Calculated properties

Compound; Symmetry; Case; experiment; Method; Remark; Result
La2WN3; C2/m; -; -; DFT (r2SCAN); -; bulk modulus 166 GPa
Ta3Te; P4/nmm; -; -; rev-vdW-DF2; -; calculated E_gap 0.0 eV
BaCdSe2; Pnma; -; -; r²SCAN+rVV10; -; formation enthalpy -1.6 eV/atom
V2Ru; I4/mmm; (103) surface plane; -; DFT (r2SCAN); -; electron work function 4.7 eV
Ho2Rh3In; P-3m1; -; -; r²SCAN, from the Fermi surface; -; mean plasma energy ħω_p 3.06 eV
Ca2GdO3; P-3m1; -; -; DFT (r2SCAN); -; "rigidity modulus 83 GPa; modulus of elasticity 205 GPa"
La8OsV7O32; P1; (100) surface plane; -; DFT (r2SCAN); -; surface energy 0.6 J/m²
ZrTiIr; Imma; (103) surface plane; -; DFT (r2SCAN); -; surface energy 2.4 J/m²
Cu2HgGeS4; Pc; -; -; the study of doping limits (r²SCAN, against HSE06's band edges); -; "n-type doping limit below the conduction band minimum 0.48 eV; E_pin(p-type) − E_VBM 0.20 eV; larger of the n-type and p-type doping limits 0.48 eV"
6H-perovskite Ba3InRu2O9; -; (10-10) surface plane; -; DFT (r2SCAN); may be polar; surface energy 1.4 J/m²
α-Ge3N4; -; Pd substitutional on Ge; -; the study of a defect (r²SCAN, along one configuration coordinate); -; "full width at half height of the defect luminescence band at 300 K 0.54 eV; defect Huang-Rhys factor S 10.9"
UTaC2; R-3m; (10-14) surface plane; -; DFT-PBEsol; -; electron work function 3.1 eV
perovskite YCrO3; -; (121) surface plane; -; band alignment (HSE06, as a correction to r²SCAN); about 0.3 eV less on a face of like energy; "Ev(InP) − Ev at the HSE06 level 1.10 eV; limiting energy barrier from InP at the lowest-energy facet with the HSE06 hybrid functional 1.10 eV"
Ti5In2Al; I4/mmm; -; -; DFT (r2SCAN); the magnetic order is undecided; net magnetization 0.0 Bohr magnetons per atom
MnCo2Ni8; C2/m; -; -; DFT (r2SCAN); -; volume 11 A^3/atom
Be2Si2AsP3; C2; -; -; DD-r²SCANH with spin-orbit coupling; -; DD-r²SCANH Eg(min. direct) − Eg(fundamental) 0.13 eV
NaCaMnH6; F-43m; -; -; r²SCAN+rVV10; -; "maximum local moment m_max 1.53 μB; magnetization 0.00 T; FM stabilisation energy against the most favourable competing order -4 meV per magnetic atom"
Ni3GeTe2; P63/mmc; -; -; r²SCAN+rVV10; -; net magnetization 0.0 Bohr magnetons per atom
Mg4Hg3Sn; P4/mmm; -; -; DFT (r2SCAN); -; "rigidity modulus 13 GPa; modulus of elasticity 37 GPa"
Ti6C5; C2/m; -; -; DFT (r2SCAN); -; volume 11 A^3/atom
RbAg2SbS4; P3_221; -; volume = 26.49 Å³/atom (diffraction); r²SCAN+rVV10; -; volume 26 A^3/atom
Ga8AsP7; F-43m; -; -; hybrid DFT (HSE06); -; volume 21 A^3/atom
BaB4Se7; Pmn2_1; -; -; DFT (r2SCAN); -; "rigidity modulus 43 GPa; modulus of elasticity 102 GPa"
La2Rh2In; P4/mbm; -; -; r²SCAN+rVV10; -; volume 23 A^3/atom